Calculated properties

Calculations on CoFeC (P2/m) ((1,1) superlattice) with PET-OMat-S (machine-learned potential) yield a shear modulus (Hill average) of 97.02 GPa, a Young's modulus (Hill average) of 255.3 GPa, a highest zone-centre vibration of the computed cell of 683.0 cm⁻¹, a Poisson's ratio (Hill average) of 0.316, a longitudinal speed of sound in a polycrystal of 6.915 km/s and a transverse speed of sound in a polycrystal of 3.587 km/s.
Calculations on CoRhMo2 (I4/mmm) with r2SCAN yield a lattice constant a of 3.776 Å, a lattice constant c of 7.644 Å, a density of 10.78 g/cm³, a mean distance to the nearest neighbour of 2.670 Å and a mean distance from Rh to its 12 nearest neighbours of 2.681 Å.
With HSE06, we obtain for Co2LiSi (Fm-3m) a bulk modulus of 197 GPa.
With PET-MAD-S 1.6 (machine-learned potential), we obtain for Mg2TaPd3 (P4/mmm) a bulk modulus of 110 GPa.
Calculations on BiAl2Cs2AsH2 (P3m1) ((1,1) superlattice) with PBEsol yield a bulk modulus of 29 GPa.
Calculations on 2H delafossite copper(I) gallium oxide with r2SCAN yield a computed band gap of 1.3 eV. As measured, CuGaO2 (phase not stated) has an optical gap of 3.6 eV (direct absorption edge, at F and L points).
Calculations on CoFeRu4Sc6 (Pmma) ((2,2) superlattice) with PBEsol yield a density of states within about 0.4 eV of the Fermi level of 0.900 states/eV per atom, a spin polarisation near the Fermi level of -26.81 % and a largest spin moment on one atom of 1.809 μB.
Calculations on AlB2-type magnesium diboride (P6/mmm) with LDA yield a density of states within about 0.4 eV of the Fermi level of 0.230 states/eV per atom.
Calculations on PtNiFe2V (P2/c) ((2,2) superlattice) with MACE-MPA-0 (machine-learned potential) yield a bulk modulus of 183 GPa.
Calculations on Co4AlNb (F-43m) ((1,1) superlattice) with r2SCAN yield a density of states within about 0.4 eV of the Fermi level of 1.178 states/eV per atom.
With PBEsol, we obtain for AgFeY2 (P4/mmm) a computed band gap of 0.0 eV.
Calculations on ordered Ba0.5Sr0.5ZnSi (P4mm) with PBEsol yield an energy of formation of -0.4 eV per atom.
Calculations on ordered Mg0.75Zn0.25Se0.25S0.25Te0.5 (Pmm2) ((1,1) superlattice) with HSE06 yield a mean electron mass of 0.22 electron masses.
Calculations on Ni2Co2Fe (P4/m) ((1,1) superlattice) with MACE-MPA-0 (machine-learned potential) yield a volume of 11 Å³ per atom.
With PET-MAD-S 1.6 (machine-learned potential), we obtain for NbP2 (C2/m) a volume of 16 Å³ per atom.
Calculations on HfTiCSi (Pm) with r2SCAN yield an energy of formation of -0.8 eV per atom.
Calculations on 1T-manganese diselenide with HSE06 yield a largest spin moment on one atom of 3.776 μB. In experiments on MnSe2 (cubic, Pa-3), the ordered moment is 5 μB (for Mn, 4.2 K).
With r2SCAN, we obtain for AuAgTi6 (F4132) ((2,2) superlattice) a volume of 17 Å³ per atom.
With mTASK, we obtain for MoNbB4 (P6/mmm) ((2,2) superlattice) a density of states within about 0.4 eV of the Fermi level of 0.379 states/eV per atom.
Calculations on NbSeS (C2/m) with rev-vdW-DF2 (remark: doubtful: it includes the strain energy of another functional's geometry) yield an energy of formation of -1.1 eV per atom.
With PBEsol, we obtain for ScBi (scandium monobismuthide) (P63/mmc) an energy of formation of -0.7 eV per atom.
With r2SCAN, we obtain for Sn2Cu2Ca (C2/m) a volume of 21 Å³ per atom.
With LDA, we obtain for Al2IrCoBe8 (P-4m2) ((1,1) superlattice) a median energy of the optical transitions of 2.829 eV.
Calculations on B2 MgY (Pm-3m) with r2SCAN yield a density of states within about 0.4 eV of the Fermi level of 0.995 states/eV per atom.
Calculations on NiAs-type BaO (P63/mmc) with r2SCAN+SOC yield a volume of 21 Å³ per atom.
Calculations on SrC2 (strontium acetylide) (C2/m) with PBEsol yield an energy of formation of 0.1 eV per atom. When SrC2 (I4/mmm) is measured, the formation enthalpy is -18 kcal/mol (298 K).
With BEEF-vdW, we obtain for CuPdPtCo2Si (Pmm2) ((3,3) superlattice) a net moment of 0.4 μB per atom.
Calculations on MnCrP2 (Pmn21) with SevenNet-0 (machine-learned potential) yield a volume of 12 Å³ per atom.
Calculations on ordered BaZn0.5Hg0.5O2 (P2/m) ((1,1) superlattice) with PBEsol yield an energy of formation of -1.8 eV per atom.
With HSEsol, we obtain for NbZrC (P3m1) ((3,3) superlattice) a density of states within about 0.4 eV of the Fermi level of 0.499 states/eV per atom.
Calculations on Pt3Zn2 (R-3m) with SevenNet-0 (machine-learned potential) yield an energy of formation of -0.2 eV per atom.
With WC, we obtain for Pt2Si (diplatinum silicide) (I4/mmm) a volume of 16 Å³ per atom. Measurements on it find a volume of 15.49 Å³/atom (diffraction).